Formula & Symmetry & System & experimental value & Functional & Remark & Calculated electronic band gap [eV] \\
\hline
monoclinic RbSeO$_{2}$F & P2$_{1}$/m & ε$_{biax}$ = +1.6% in the (001) plane & - & DFT (r2SCAN) & - & 3.86 \\
rhombohedral MnGaSbS & R3m & - & - & DFT (r2SCAN) & not the ground state & 0.23 \\
monoclinic BiAsSe$_{3}$ & P2$_{1}$/m & - & - & GW (G0W0@r2SCAN) & - & 0.89 \\
tetragonal FePt$_{6}$Ni & P4/mmm & ε$_{biax}$ = +3% in the (001) plane & - & DFT (r2SCAN) & - & 0.00 \\
Ag3Cu4 & I4/mmm & -2% biaxial strain in the (001) plane & - & MVS & - & 0.00 \\
Li9NS3 & Pm-3m & - & - & HSEsol & - & 3.41 \\
α-SnS & Pnma & -0.8% biaxial strain in the (001) plane & unstrained SnS (Pnma): band gap 1.01 eV (powder, diffuse reflectance spectroscopy) & hybrid DFT (HSE06) & - & 1.40 \\
Zr3Ru2Si4 & C2/m & - & - & DFT (r2SCAN) & - & 0.00 \\
rhombohedral Cd$_{2}$InTaO$_{6}$ & R3 & - & - & hybrid DFT (HSE06) & - & 3.73 \\
Rh5Cu2 & Immm & +1.2% uniaxial strain along [001] & - & hybrid DFT (HSE06) & - & 0.00 \\
triclinic BeAu$_{2}$SiTeSe$_{3}$ & P1 & - & - & hybrid DFT (HSE06) & - & 1.81 \\
monoclinic Sr$_{2}$GeF$_{8}$ & C2/m & - & - & M08-HX & - & 10.86 \\
triclinic C$_{4}$H$_{8}$N$_{10}$O$_{8}$ & P$\bar{1}$ & ε$_{biax}$ = +1.5% in the (001) plane & - & HSE06+D3(BJ) & - & 3.73 \\
orthorhombic Cs$_{2}$FeSe$_{2}$ & Ibam & - & - & HISS & - & 2.34 \\
monoclinic strontium iron niobate (Sr$_{2}$FeNbO$_{6}$) & C2/m & - & Sr2FeNbO6 (cubic double perovskite, Fm-3m): band gap 2.06 eV & r2SCAN+rVV10 & not the ground state & 0.97 \\
CrCo5 & P-62m & - & - & DFT (LDA) & doubtful & 0.00 \\
tetragonal Ni$_{2}$PdAuSn$_{2}$ & P4/nmm & - & - & rMS-RPBEl & - & 0.00 \\
tetragonal MgSn$_{3}$O$_{4}$ & P4mm & pressurized to 1 GPa & - & hybrid DFT (HSE06) & - & 1.30 \\
monoclinic MgCd$_{3}$Te$_{4}$ & P2$_{1}$/m & - & - & DFT (r2SCAN) & - & 0.00 \\
tetragonal MnAu$_{7}$ & I4/mmm & - & - & PBEsol+DMFT & - & 0.00 \\
orthorhombic LaTaN$_{2}$O & Fmmm & ε = +3% along [100], all other strain components zero & unstrained LaTaN2O (alloy, C2/m): band gap 1.9 eV (optical measurement) & hybrid DFT (HSE06) & - & 1.47 \\
monoclinic CdBH$_{5}$ & C2/c & (001) plane strained biaxially by -1.5%, remaining dimensions unchanged & - & hybrid DFT (HSE06) & - & 3.54 \\
trigonal Hg$_{2}$ZnSb$_{2}$ & P3m1 & ε$_{biax}$ = -0.5% in the (0001) plane & - & TM & - & 0.00 \\
tetragonal Nb$_{5}$Te$_{4}$ & I4/m & +3% [001] uniaxial strain & - & DFT (LDA) & - & 0.00 \\
orthorhombic ScInTe$_{3}$ & Cmc2$_{1}$ & -3% [100] uniaxial strain & - & HSE06+D3 & - & 1.04 \\
TaTiPtSe6 & No. 8 & at p = 0.5 GPa & - & vdW-DF-C09 & - & 0.00 \\
trigonal Ba$_{2}$Li$_{6}$In & P$\bar{3}$m1 & +1.5% [0001] uniaxial strain & - & hybrid DFT (HSE06) & - & 0.00 \\
orthorhombic LiAgIn$_{2}$Se$_{4}$ & Aem2 & - & - & sX-LDA & - & 0.46 \\
monoclinic Ni$_{7}$Zn$_{3}$ & C2/m & ferromagnetic configuration & - & DFT (r2SCAN) & - & 0.00 \\
C6H13ClN2 & Cmc21 & at 2 GPa & - & HSE06+D3(BJ) & - & 6.31 \\
AuIn2SnBi & P3m1 & - & - & DFT (LDA) & - & 0.00 \\
monoclinic MnFeCo$_{2}$Pd$_{6}$ & P2$_{1}$/m & in the unit cell of MnFeCo$_{2}$Ni$_{6}$ & - & DFT (r2SCAN) & - & 0.00 \\